DFT results

ordered In0.5Ga0.5Se, two-dimensional structure, strained +1% along both in-plane axes by PBEsol => calculated energy gap 1.48 eV
Zn2Mn3Cr3C2 (space group P-4m2), -0.75% isotropic strain within the (110) plane by r2SCAN+rVV10 => net magnetic moment μ 1.57 μ_B/atom
ZnSnO2 (space group P4mm) by r2SCAN+D3(BJ) (remark: doubtful) => hole effective mass (harmonic mean over directions) 1.645 m0
LaBiAl2O6 (space group P4/mmm) by MACE-MPA-0 (machine-learned potential) => arithmetic mean of the Voigt and Reuss shear moduli 113.7 GPa, VRH-averaged elastic modulus E 286.1 GPa, single-crystal elastic constant C11 316.0 GPa, single-crystal elastic constant C12 137.1 GPa, single-crystal elastic constant C13 137.7 GPa, single-crystal elastic constant C33 316.4 GPa
AgBiCl4, sheet by RPBE+D3 (remark: doubtful) => hole effective mass (harmonic mean over directions) 1.460 m0
Sr2NF (space group R-3m) by PW91 (remark: doubtful: it includes the strain energy of another functional's geometry) => formation energy from the elements -1.94 eV/atom
PtSnS2Se2 (space group P2/m) by MACE-MPA-0+D3(BJ) (machine-learned potential) => arithmetic mean of the Voigt and Reuss shear moduli 25.84 GPa, VRH-averaged elastic modulus E 66.88 GPa, Hill-averaged Poisson ratio 0.294
h-BN (space group P6_3/mmc) by rev-vdW-DF2 => mean atomic volume 8.9 A^3/atom; vs expt.: volume 9.04 Å³/atom (diffraction)
NbVC2 (space group P-6m2) by PBE => mean atomic volume 10.5 A^3/atom
FeNaO2 (space group C2/m) by rSCAN => net magnetic moment μ 0.00 μ_B/atom; vs expt.: FeNaO2 (R-3m): saturation moment per atom 1.25 μB (in a saturating field, pulsed-field magnetization to 25 T)
ordered CdS0.2Se0.8 (space group R3m), +3% isotropic strain within the (001) plane by rSCAN => mean atomic volume 29.2 A^3/atom
4H-SiC (space group P63mc), +2.25% biaxial strain in the (0001) plane, other dimensions held by MEAM (force field) => E(ε) − E(0) 20.47 meV/atom, direction-averaged in-plane stress σip (positive for tension) 13.54 GPa
hexagonal WC (space group P-6m2), -4.5% isotropic strain within the (0001) plane by PBE => lowest zone-centre optic mode frequency (negative when imaginary) 613.9 cm⁻¹
CdPbSSe (space group R3m), +3% isotropic strain within the (11-20) plane by PBEsol => mean atomic volume 24.6 A^3/atom
NiIrRu2Si8 (space group P2/m), -0.5% isotropic strain within the (001) plane by r2SCAN => lattice parameter a 6.786 Å, lattice parameter b 3.892 Å, unit cell dimension c 6.961 Å, crystallographic density Dx 6.486 g/cm3, average nearest-neighbor distance ⟨dNN⟩ 2.372 Å, shortest Si nearest-neighbour distance 2.326 Å
BiCr2 (space group I4/mmm) by optB88-vdW (remark: doubtful) => calculated energy gap 0.00 eV
FeMn4CuS8 (space group F-43m) by MACE-MPA-0 (machine-learned potential) => arithmetic mean of the Voigt and Reuss shear moduli 40.39 GPa, VRH-averaged elastic modulus E 100.7 GPa, single-crystal elastic constant C11 116.6 GPa, single-crystal elastic constant C12 41.19 GPa, single-crystal elastic constant C44 42.30 GPa, Hill-averaged Poisson ratio 0.247
CaFCl (space group P4/nmm), -0.75% isotropic strain within the (001) plane by PBEsol0 => calculated minimum direct band gap 7.792 eV
ordered In0.375Ga0.625N (space group Pm), +0.5% isotropic strain within the (001) plane by PBEsol => E(ε) − E(0) 0.559 meV/atom, direction-averaged in-plane stress σip (positive for tension) 1.525 GPa
Cd9Ni2Eu (space group P6/mmm) by PBE+U => calculated E_CBM − E_VBM over the mesh k-points only (may exceed the true Eg, taken as 0 if below 0.1 eV) 0.00 eV
CTi3O8 (space group R3m) by SevenNet-l3i5+D3(BJ) (machine-learned potential) => lowest zone-centre optic mode frequency (negative when imaginary) -171.5 cm⁻¹
InSc4YN6 (space group Cm), shear strain of +3.6% between the [010] and [001] directions by PBEsol => E(ε) − E(0) 6.500 meV/atom, shear stress component 4.844 GPa
ZnAu2SiS4 (space group I-42m) by HSE06 => calculated minimum direct band gap 1.437 eV
ordered Ge0.25Si0.75O2 (space group P-4m2), under an applied pressure of 6 GPa by rev-vdW-DF2 (remark: doubtful) => hole effective mass (harmonic mean over directions) 1.714 m0